Formula  Space group  System  Theory  Remark  Result  experiment
zinc silicon diarsenide (ZnSiAs₂)  I2₁2₁2₁  point defect V_Zn⁰, biaxial ε∥ = -1%, (100) plane in the ordered lattice's basis, cell size 32 atoms, μi at pure-element values  GGA-PBE  doubtful: it includes the strain energy of another functional's geometry  ΔEf 1.78 eV  -
Sn₃SiGe₂O₁₂  P2  -  r²SCAN  -  average nearest-neighbor distance around Si (CN = 4) 1.624 Å; average nearest-neighbor distance around Ge (CN = 4) 1.746 Å  -
fcc metallic rhodium  -  -  GGA-PBE  -  volume 14.0 Å^3/atom  volume 13.75 Å³/atom (diffraction)
SrMgO2  Pnma  (001) surface, 16.3 Å film  GGA-PBEsol  -  valence band maximum below the vacuum level 5.53 eV  -